Calculated properties

Task: estimate the DFT (PBE) result for Cu3TeS3Cl [R3m, #160] ((11-20)-plane biaxial strain: -0.5%) (remark: without LO-TO splitting).
Answer: highest-frequency Γ mode without LO–TO splitting 333 1/cm
Measurements on unstrained Cu3TeS3Cl (R3m) find a highest zone-centre phonon of 359 cm⁻¹ (powder, Raman).

Q: What does PET-MAD-S 1.6 (machine-learned potential) give for NaLuSe2 [R-3m] (remark: without LO-TO splitting)?
A: The highest-frequency Γ mode without LO–TO splitting is 194 1/cm.

Q: What does PET-OMat-S (machine-learned potential) give for Ag3Cu3Al2 [R-3m] (remark: without LO-TO splitting)?
A: The highest-frequency Γ mode without LO–TO splitting is 237 1/cm.

Task: estimate the PBE+D3(BJ) result for WMoS3Te [P3m1, #156] ((0001)-plane biaxial strain: +1.5%) (remark: without LO-TO splitting).
Answer: highest-frequency Γ mode without LO–TO splitting 441 1/cm

Task: estimate the SevenNet-l3i5 (machine-learned potential) result for lanthanum scandium selenide (LaScSe3) [P3m1, #156] (remark: doubtful: it relaxed to a cell whose proportions differ from the given one's by over 8%; without LO-TO splitting).
Answer: highest-frequency Γ mode without LO–TO splitting 197 1/cm

Q: What does MACE-MPA-0+D3(BJ) (machine-learned potential) give for Na2MgSn intermetallic [P6_3/mmc, #194] (+1% [0001] uniaxial strain) (remark: without LO-TO splitting)?
A: The highest-frequency Γ mode without LO–TO splitting is 234 1/cm.

Task: estimate the AM05 result for WMoN2 [P3m1] (remark: without LO-TO splitting).
Answer: highest-frequency Γ mode without LO–TO splitting 755 1/cm

Q: What does DFT (r2SCAN) give for Ga5AlN6 [P31m] (+1.5% biaxial strain in the (0001) plane) (remark: without LO-TO splitting)?
A: The highest-frequency Γ mode without LO–TO splitting is 696 1/cm.

Task: estimate the GFN1-xTB (tight binding) result for B4PAs2Sb [Pmm2, #25] (remark: without LO-TO splitting).
Answer: highest-frequency Γ mode without LO–TO splitting 735 1/cm

Q: What does PBE+D3(BJ) give for sodium indium bromide (NaInBr4) [P3m1, #156] (-1.5% [11-20] uniaxial strain) (remark: without LO-TO splitting)?
A: The highest-frequency Γ mode without LO–TO splitting is 182 1/cm.

Q: What does PET-OMAD-S (machine-learned potential) give for zinc indium germanide (ZnInGe) [F-43m, #216] (remark: without LO-TO splitting)?
A: The highest-frequency Γ mode without LO–TO splitting is 134 1/cm.

Q: What does PET-OMAD-S (machine-learned potential) give for CuPt-ordered In0.5Ga0.5As [R3m, #160] ((0001)-plane biaxial strain: -1%) (remark: without LO-TO splitting)?
A: The highest-frequency Γ mode without LO–TO splitting is 242 1/cm.

Q: What does DFT (r2SCAN) give for a sheet of BSb (-1% biaxial strain in its plane) (remark: without LO-TO splitting)?
A: The highest-frequency Γ mode without LO–TO splitting is 755 1/cm.

Q: What does DFT (PBE) give for rutile SnO2 [P4_2/mnm, #136] (sheared by +1.5% between the [100] and [001] axes) (remark: without LO-TO splitting)?
A: The highest-frequency Γ mode without LO–TO splitting is 708 1/cm.
In the lab, unstrained SnO2 (rutile, P42/mnm) shows a highest zone-centre phonon of 782 cm⁻¹ (single crystal, B2g, Raman active).

Task: estimate the DFT (PBE) result for ordered Hg0.5Mg0.5Se [P3m1, #156] (remark: without LO-TO splitting).
Answer: highest-frequency Γ mode without LO–TO splitting 255 1/cm

Task: estimate the MACE-MPA-0 (machine-learned potential) result for Al3As2Sb [Imm2, #44] (+1% [010] uniaxial strain) (remark: without LO-TO splitting).
Answer: highest-frequency Γ mode without LO–TO splitting 322 1/cm

Task: estimate the EAM (force field) result for Fe3CoPd3Ni5 intermetallic [Pmm2, #25] (remark: without LO-TO splitting).
Answer: highest-frequency Γ mode without LO–TO splitting 276 1/cm

Task: estimate the rev-vdW-DF2 result for BN [P-6m2] (+2.25% shear strain between [1-100] and [0001]) (remark: doubtful: differences from other cells or methods may come from unequal k-meshes, smearings or other settings; without LO-TO splitting).
Answer: highest-frequency Γ mode without LO–TO splitting 1345 1/cm
Experiment gives unstrained BN (hexagonal layered (h-BN), P63/mmc) a highest zone-centre phonon of 1365 cm⁻¹ (powder, Raman spectroscopy).

Task: estimate the DFT (r2SCAN) result for a 2D sheet of molybdenum rhenium sulfide (MoReS4) (biaxial in-plane strain ε = +1.6%) (remark: without LO-TO splitting).
Answer: highest-frequency Γ mode without LO–TO splitting 427 1/cm

Task: estimate the DFT (PBEsol) result for Ni4Al3Pt intermetallic [Im-3m, #229] (remark: without LO-TO splitting).
Answer: highest-frequency Γ mode without LO–TO splitting 340 1/cm

Q: What does DFT (PBEsol) give for R8 Si ((0001)-plane biaxial strain: -2%) (remark: without LO-TO splitting)?
A: The highest-frequency Γ mode without LO–TO splitting is 511 1/cm.
Experiment gives unstrained Si (diamond cubic, Fd-3m) a highest zone-centre phonon of 520 cm⁻¹ (single crystal, micro-Raman).

Task: estimate the PET-OMAD-S (machine-learned potential) result for Li2AgIn intermetallic [Fm-3m, #225] (remark: without LO-TO splitting).
Answer: highest-frequency Γ mode without LO–TO splitting 373 1/cm

Q: What does PET-MAD-S 1.6 (machine-learned potential) give for D019 Ti3Al (sheared by +2.4% between the [0001] and [1-100] axes) (remark: without LO-TO splitting)?
A: The highest-frequency Γ mode without LO–TO splitting is 310 1/cm.

Task: estimate the DFT (PBE) result for InSbS4 [Cmmm, #65] (remark: without LO-TO splitting).
Answer: highest-frequency Γ mode without LO–TO splitting 323 1/cm